orthorhombic BeFH (space group I2<sub>1</sub>2<sub>1</sub>2<sub>1</sub>, #24) by r2SCAN meta-GGA → lowest optical phonon frequency at Γ (imaginary shown as negative) 132.8 cm⁻¹, mean clamped-ion dielectric constant 2.077, long-wavelength index of refraction (isotropic average) 1.441
orthorhombic K<sub>2</sub>PtS<sub>2</sub> (space group Immm, #71) by PET-OMAD-S (machine-learned potential) → atomic volume 23.6 Å³ per atom; vs expt.: volume = 23.82 Å³/atom (diffraction)
triclinic AsB<sub>6</sub>P<sub>3</sub>Sb<sub>2</sub> (space group P1, #1) by r2SCAN meta-GGA (remark: doubtful) → static ε<sub>r</sub> 10.2
rhombohedral Bi<sub>4</sub>Te<sub>3</sub> (space group R-3m, #166) by r2SCAN+D3(BJ) → computed band gap 0.00 eV
tetragonal AgCaMg (space group I4mm, #107) by r2SCAN meta-GGA → computed band gap 0.00 eV
cubic FeMnSnV (space group F-43m, #216) by r2SCAN+SOC (remark: doubtful: a missing or small moment may come from starting with too little spin, or none) → DOS within ~0.2 eV of E<sub>F</sub> 0.084 states/eV per atom
tetragonal Ca<sub>2</sub>H<sub>2</sub>Se (space group I4/mmm, #139) by HSE06 hybrid DFT → computed band gap 2.92 eV
monoclinic CuRhTe<sub>4</sub> (space group P2/m, #10) by SevenNet-l3i5 (machine-learned potential) → B<sub>0</sub> 35 GPa
hexagonal GeLa<sub>2</sub>Ni<sub>3</sub> (space group P-6m2, #187), -1% biaxial strain parallel to (0001) by HSE06 hybrid DFT → computed band gap 0.00 eV
cubic MgNiPdSc (space group F-43m, #216) by DFT (PBEsol) → atomic volume 15.5 Å³ per atom
rhombohedral AsCsF<sub>6</sub>Rb<sub>2</sub> (space group R3, #146) by mBEEF → atomic volume 21.1 Å³ per atom
ferroelectric LiNbO<sub>3</sub> (space group R3c, #161), at 3 GPa by rMS-RPBEl → atomic volume 10.7 Å³ per atom; vs expt.: LiNbO3 (R3c) at ambient pressure: volume = 10.63 Å³/atom (293 K, diffraction)
rhombohedral BrNTi (space group R-3m, #166), under uniaxial strain of -1% in the [11-20] direction by HSE06+D3(BJ) → computed band gap 1.35 eV
tetragonal Be<sub>2</sub>SeTe (space group I-42d, #122) by vdW-DF-cx → formation energy per atom -0.58 eV atom⁻¹
Bi4S3O4 (space group Amm2) by r2SCAN meta-GGA → electron effective mass m* 0.48 mₑ
In2GaN3 (space group Pm) by HISS → atomic volume 13.7 Å³ per atom